First-principles data

Formula & Symmetry & Functional & Volume [Å3/atom] & experiment \\
\hline
Y$_4$GeSe$_3$ & I4/mmm, No. 139 & r²SCAN & 24.4 & - \\
SrMgAl & Imm2 & r²SCAN & 28.7 & - \\
cesium chromium chloride CsCr$_2$Cl$_6$ & P-31m, No. 162 & r²SCAN+U+rVV10 & 29.7 & - \\
Lu-Sc-In compound LuScIn & P6$_3$/mmc, No. 194 & r²SCAN & 24.4 & - \\
C$_6$H$_8$CaO$_7$ & C2/m, No. 12 & r²SCAN+rVV10 & 9.5 & volume = 9.95 Å³/atom (100 K, diffraction) \\
nickel palladium antimonide NiPd$_3$Sb$_2$ & Ibam, No. 72 & r²SCAN & 17.2 & - \\
YRuAl11 & C2/m & r²SCAN & 16.6 & - \\
Ca-Ir-Ga compound Ca$_3$IrGa$_2$ & Pnma, No. 62 & r²SCAN & 25.8 & - \\